Computed values

PBEsol run on Rb3KH4 in Pm-3m finished: density = 2.476 g/cm³, mean distance to the nearest neighbour = 2.928 Å, lattice constant a = 5.857 Å, mean distance from K to its 6 nearest neighbours = 2.928 Å, mean distance from Rb to its 6 nearest neighbours = 2.928 Å
PBEsol run on KNa3O2 in Pn-3m finished: density = 2.382 g/cm³, mean distance to the nearest neighbour = 2.512 Å, lattice constant a = 5.801 Å, mean distance from Na to its 4 nearest neighbours = 2.512 Å, mean distance from K to its 4 nearest neighbours = 2.512 Å
PBEsol run on In2BP2As in I-4m2, no. 119 finished: density = 5.013 g/cm³, mean distance to the nearest neighbour = 2.332 Å, lattice constant a = 3.791 Å, lattice constant c = 17.39 Å, mean distance from the B site to its 4 nearest neighbours = 2.144 Å
PBEsol run on rhodium aluminide in P3m1, no. 156 finished: density = 7.571 g/cm³, mean distance to the nearest neighbour = 2.478 Å, lattice constant a = 2.808 Å, lattice constant c = 8.347 Å, mean distance from the Rh site to its 12 nearest neighbours = 2.719 Å; vs lab value: RhAl (Pm-3m): density 8.1 g/cm³ (X-ray)
PBEsol run on AlIn2PAs2 in I-4m2, no. 119 finished: density = 4.769 g/cm³, mean distance to the nearest neighbour = 2.511 Å, lattice constant a = 4.158 Å, lattice constant c = 17.62 Å, mean distance from the Al site to its 4 nearest neighbours = 2.477 Å
PBEsol run on RuMoCSi in P3m1 finished: density = 8.318 g/cm³, mean distance to the nearest neighbour = 2.224 Å, lattice constant a = 2.898 Å, lattice constant c = 6.508 Å, mean distance from the Ru site to its 3 nearest neighbours = 2.190 Å
PBEsol run on AgCuSn2 in P-3m1 finished: density = 8.339 g/cm³, mean distance to the nearest neighbour = 2.669 Å, lattice constant a = 4.210 Å, lattice constant c = 5.305 Å, mean distance from the Ag site to its 8 nearest neighbours = 2.809 Å
PBEsol run on IrCu2Nb in P4/mmm, no. 123 finished: density = 12.48 g/cm³, mean distance to the nearest neighbour = 2.620 Å, lattice constant a = 3.706 Å, lattice constant c = 3.993 Å, mean distance from the Cu site to its 12 nearest neighbours = 2.689 Å
PBEsol run on InScLaN3 in I4mm, no. 107 finished: density = 6.649 g/cm³, mean distance to the nearest neighbour = 2.208 Å, lattice constant a = 3.335 Å, lattice constant c = 15.30 Å, mean distance from the La site to its 6 nearest neighbours = 2.490 Å
PBEsol run on Al2TiTa in P4/mmm, no. 123, periodic 2/2 multilayer finished: density = 7.304 g/cm³, mean distance to the nearest neighbour = 2.800 Å, lattice constant a = 2.800 Å, lattice constant c = 16.40 Å, mean distance from Ti to its 12 nearest neighbours = 2.818 Å, mean distance from Ta to its 12 nearest neighbours = 2.849 Å
PBEsol run on Cs3Br2Cl in P-3m1, no. 164 finished: density = 4.460 g/cm³, mean distance to the nearest neighbour = 3.603 Å, lattice constant a = 5.925 Å, lattice constant c = 7.273 Å, mean distance from Cl to its 8 nearest neighbours = 3.619 Å, mean distance from Br to its 8 nearest neighbours = 3.638 Å
PBEsol run on ScRbS2 in R-3m, no. 166 finished: density = 3.438 g/cm³, mean distance to the nearest neighbour = 2.754 Å, lattice constant a = 3.807 Å, lattice constant c = 22.46 Å, mean distance from the Rb site to its 6 nearest neighbours = 3.226 Å; vs lab value: a = 3.83 Å (single crystal, single-crystal X-ray diffraction)
PBEsol run on SiC in P3m1 finished: density = 3.216 g/cm³, mean distance to the nearest neighbour = 1.886 Å, lattice constant a = 3.080 Å, lattice constant c = 12.60 Å, shortest distance from Si to another atom = 1.885 Å; vs lab value: SiC (phase not stated): density 3200 kg/m³ (filament)
PBEsol run on Ti2TaHfN4 in I-4m2, no. 119 finished: density = 10.43 g/cm³, mean distance to the nearest neighbour = 2.142 Å, lattice constant a = 4.336 Å, lattice constant c = 8.656 Å, mean distance from the Ta site to its 6 nearest neighbours = 2.175 Å
r²SCAN run on Cs2AuSbCl6 in Fm-3m finished: density = 4.341 g/cm³, mean distance to the nearest neighbour = 2.881 Å, lattice constant a = 10.69 Å, mean distance from the Au site to its 6 nearest neighbours = 2.690 Å
PBEsol run on gamma-molybdenum monocarbide finished: density = 8.824 g/cm³, mean distance to the nearest neighbour = 2.181 Å, lattice constant a = 2.891 Å, lattice constant c = 2.806 Å, mean distance from the Mo site to its 6 nearest neighbours = 2.181 Å; vs lab value: density 8.65 g/cm³ (γ, hexagonal), a = 2.901 Å (γ, hexagonal)
PBEsol run on Ga2PAs in P-4m2, no. 115 finished: density = 4.773 g/cm³, mean distance to the nearest neighbour = 2.394 Å, lattice constant a = 3.924 Å, lattice constant c = 11.09 Å, mean distance from the Ga site to its 4 nearest neighbours = 2.402 Å
PBEsol run on GaTlPAs in R3m, no. 160 finished: density = 6.351 g/cm³, mean distance to the nearest neighbour = 2.439 Å, lattice constant a = 4.127 Å, lattice constant c = 20.21 Å, mean distance from the Tl site to its 4 nearest neighbours = 2.593 Å
PBEsol run on In2PN in R3m finished: density = 5.658 g/cm³, mean distance to the nearest neighbour = 2.267 Å, lattice constant a = 3.819 Å, lattice constant c = 19.14 Å, mean distance from the N site to its 4 nearest neighbours = 2.252 Å
r²SCAN run on PtCd in P4/mmm finished: density = 14.90 g/cm³, mean distance to the nearest neighbour = 2.858 Å, lattice constant a = 2.979 Å, mean distance from the Pt site to its 12 nearest neighbours = 2.898 Å
PBEsol run on magnesium aluminum oxide spinel in Fd-3m, no. 227, -2% axial strain in the [001] direction finished: density = 3.568 g/cm³, mean distance to the nearest neighbour = 1.911 Å, shortest distance from O to its first shell of neighbours = 1.906 Å, longest distance from O to its first shell of neighbours = 1.941 Å, mean transverse strain = 0.748 %; vs lab value: unstrained MgAl2O4 (Fd-3m): density 3.582 g/cm³ (298 K)
r²SCAN run on Cs2SnBr2Cl4 in I4/mmm finished: density = 3.781 g/cm³, mean distance to the nearest neighbour = 2.782 Å, lattice constant a = 7.604 Å, lattice constant c = 10.42 Å, mean distance from Cl to its nearest neighbour = 2.463 Å, mean distance from Br to its nearest neighbour = 2.610 Å
PBEsol run on zinc blende iron mononitride finished: density = 6.320 g/cm³, mean distance to the nearest neighbour = 1.813 Å, lattice constant a = 4.187 Å, mean distance from the Fe site to its 4 nearest neighbours = 1.813 Å; vs lab value: a = 4.33 Å (γ″, zincblende)
PBEsol run on D022 HfAl3 in I4/mmm finished: density = 6.370 g/cm³, mean distance to the nearest neighbour = 2.768 Å, lattice constant a = 3.914 Å, lattice constant c = 8.828 Å, mean distance from the Hf site to its 12 nearest neighbours = 2.889 Å; vs lab value: a = 3.893, c = 8.925 Å (D022)